Simulation summary

rhombohedral InGaAl2O6 (R3) by MACE-MPA-0 (machine-learned potential) (remark: without LO-TO splitting) => maximum zone-center phonon frequency (no LO-TO splitting) 672 1/cm
SiGe (Pmma), under uniaxial strain of +1.2% in the [001] direction by GFN1-xTB (tight binding) (remark: without LO-TO splitting) => maximum zone-center phonon frequency (no LO-TO splitting) 428 1/cm; vs observed: Si0.5Ge0.5 (diamond-type random alloy, Fd-3m): highest zone-centre phonon = 490 cm⁻¹ (film, 300 K, Raman scattering)
WMoPtSi<sub>3</sub> (Amm2) by MACE-MPA-0 (machine-learned potential) (remark: without LO-TO splitting) => maximum zone-center phonon frequency (no LO-TO splitting) 303 1/cm
GeSnO<sub>2</sub> (P4mm) by rev-vdW-DF2 (remark: without LO-TO splitting) => maximum zone-center phonon frequency (no LO-TO splitting) 462 1/cm
InSe (Pnnm) by PBEsol (remark: without LO-TO splitting) => maximum zone-center phonon frequency (no LO-TO splitting) 223 1/cm; vs observed: InSe (γ (3R), R3m): highest zone-centre phonon = 225 cm⁻¹ (single crystal, A1 nonpolar mode, Raman scattering)
LiInTe<sub>2</sub> (R3m) by PBE (remark: without LO-TO splitting) => maximum zone-center phonon frequency (no LO-TO splitting) 361 1/cm
NbW<sub>2</sub>Mo (P2/m) by SevenNet-0 (machine-learned potential) (remark: without LO-TO splitting) => maximum zone-center phonon frequency (no LO-TO splitting) 209 1/cm
Y<sub>2</sub>GaSn<sub>2</sub>Sb (Amm2) by PET-OMAD-S (machine-learned potential) (remark: without LO-TO splitting) => maximum zone-center phonon frequency (no LO-TO splitting) 186 1/cm
TiMoN<sub>2</sub> (P-6m2) by PBE (remark: without LO-TO splitting) => maximum zone-center phonon frequency (no LO-TO splitting) 579 1/cm
TiSi<sub>2</sub>O<sub>6</sub> (C222) by SevenNet-0 (machine-learned potential) (remark: without LO-TO splitting) => maximum zone-center phonon frequency (no LO-TO splitting) 1129 1/cm
Sn6S (P-31c) by GFN1-xTB (tight binding) (remark: without LO-TO splitting) => maximum zone-center phonon frequency (no LO-TO splitting) 315 1/cm
wurtzite AlN (P6<sub>3</sub>mc) by BLYP (remark: without LO-TO splitting) => maximum zone-center phonon frequency (no LO-TO splitting) 709 1/cm; vs observed: AlN (F-43m): highest zone-centre phonon = 646 cm⁻¹ (film, infrared spectroscopic ellipsometry)
Al<sub>3</sub>P<sub>2</sub>As (I-4m2) by GFN1-xTB (tight binding) (remark: without LO-TO splitting) => maximum zone-center phonon frequency (no LO-TO splitting) 405 1/cm
C15 ZrW<sub>2</sub>, ε<sub>biax</sub> = -3.6% in the (001) plane, all other strains zero by EAM (force field) (remark: without LO-TO splitting) => maximum zone-center phonon frequency (no LO-TO splitting) 304 1/cm
ZnGeN2 (R3m), -1.6% biaxial strain in the (0001) plane by PET-OMAD-S (machine-learned potential) (remark: without LO-TO splitting) => maximum zone-center phonon frequency (no LO-TO splitting) 776 1/cm; vs observed: unstrained ZnGeN2 (Pna21): highest zone-centre phonon = 785.9 cm⁻¹ (single crystal, polarized micro-Raman)
cubic VFeSb by WC (remark: without LO-TO splitting) => maximum zone-center phonon frequency (no LO-TO splitting) 285 1/cm
Sn<sub>2</sub>SO<sub>3</sub> (R-3m) by MACE-MPA-0 (machine-learned potential) (remark: without LO-TO splitting) => maximum zone-center phonon frequency (no LO-TO splitting) 489 1/cm
Ba<sub>2</sub>BiTaO<sub>6</sub> (I4/m), under uniaxial strain of +1.2% in the [001] direction by r2SCAN (remark: without LO-TO splitting) => maximum zone-center phonon frequency (no LO-TO splitting) 769 1/cm
MgCd2SSe2 (Imm2) by PET-OMAD-S (machine-learned potential) (remark: without LO-TO splitting) => maximum zone-center phonon frequency (no LO-TO splitting) 330 1/cm
NbP (P-6m2) by vdW-DF-C09 (remark: without LO-TO splitting) => maximum zone-center phonon frequency (no LO-TO splitting) 370 1/cm; vs observed: NbP (non-centrosymmetric body-centred tetragonal (NbAs type), I41md): highest zone-centre phonon = 389.2 cm⁻¹ (single crystal, 300 K, polarized micro-Raman)
A-type La<sub>2</sub>O<sub>3</sub>, (0001) in-plane biaxial strain of +1.5% by PET-OMat-S+D3(BJ) (machine-learned potential) (remark: without LO-TO splitting) => maximum zone-center phonon frequency (no LO-TO splitting) 434 1/cm; vs observed: unstrained La2O3 (P-3m1): highest zone-centre phonon = 408 cm⁻¹ (single crystal, Raman spectroscopy)
Li<sub>4</sub>Rh<sub>2</sub>HgPb (R3m) by MACE-MPA-0 (machine-learned potential) (remark: without LO-TO splitting) => maximum zone-center phonon frequency (no LO-TO splitting) 357 1/cm
TaSnTe<sub>4</sub>, two-dimensional (2D) nanosheet, strained +1% along both in-plane axes by PBEsol (remark: without LO-TO splitting) => maximum zone-center phonon frequency (no LO-TO splitting) 178 1/cm
α-TiNBr (Pmmn), -0.75% biaxial strain in the (001) plane by PET-OMAD-S+D3(BJ) (machine-learned potential) (remark: without LO-TO splitting) => maximum zone-center phonon frequency (no LO-TO splitting) 662 1/cm